DFT results

* CoPt$_2$Ni$_3$ (Pmmm), 4 GPa: DFT-PBEsol near-Fermi-level density of states (DOS, window half-width ≈ 0.2 eV) 1.316 states/eV per atom, spin polarisation near the Fermi level -58.83 %, largest local magnetic moment (spin contribution) 1.809 Bohr magnetons
* Hf2VS2Se4 (P-3m1), -1.6% uniaxial strain along [0001]: rVV10 volume per atom 22.9 Å³/atom
* Ti$_2$W$_3$Ni (C2): DFT-PBEsol volume per atom 15.1 Å³/atom
* CoPdS$_2$ (P$\bar{6}$m2): MACE-MPA-0 (machine-learned potential) lowest zone-center optical phonon frequency (negative if imaginary) 57.24 cm-1
* HfZrTaS$_6$, sheet, biaxial in-plane strain ε = +2.4%: DFT-PBEsol (remark: doubtful) E$_{vac}$ − E$_F$ 5.27 eV
* Ca2AsH (P4/nmm), on the lattice of Ca2SbH: DFT (r2SCAN) Hill shear modulus 14.18 GPa, VRH-averaged elastic modulus E 36.39 GPa, elastic tensor component C$_{11}$ 38.77 GPa, elastic tensor component C$_{12}$ 35.04 GPa, elastic tensor component C$_{13}$ 8.35 GPa
* ordered Al$_{0.5}$Ga$_{0.5}$Se (Cm): vdW-DF2 (remark: doubtful: it includes the strain energy of another functional's geometry) E$_{form}$ -0.74 eV per atom
* AgAlGeO4 (I-4), I-4 order with 33% unlike pairs: DFT (r2SCAN) E$_{form}$ -1.95 eV per atom
* NiAs-type aluminium arsenide, (0001) biaxial strain, ε$_∥$ = +2%, ε$_⊥$ = 0: DFT (LDA) near-Fermi-level density of states (DOS, window half-width ≈ 0.2 eV) 0.195 states/eV per atom, Fermi-surface average of v$_F$ 7.053 10⁵ m/s, E$_{strained}$ − E$_{unstrained}$ 8.429 meV per atom, average in-plane normal stress (+ tensile, − compressive) 3.701 GPa
* ordered Zr$_{0.5}$Ti$_{0.5}$Ta$_6$W (Fm$\bar{3}$), +3% strain applied along the [110] axis: EAM (force field) E$_{strained}$ − E$_{unstrained}$ 6.430 meV per atom, uniaxial stress σ (positive in tension) 3.834 GPa
* AgCu$_8$ (C2/m): MACE-MPA-0 (machine-learned potential) E$_{form}$ 0.04 eV per atom
* lonsdaleite elemental silicon, applied [0001]–[1$\bar{1}$00] shear of +2.25%: MS0 (remark: doubtful) m$_e$* 0.29 m0; vs measured: unstrained Si (Fd-3m): electron mass = 0.191 mₑ (the transverse mass)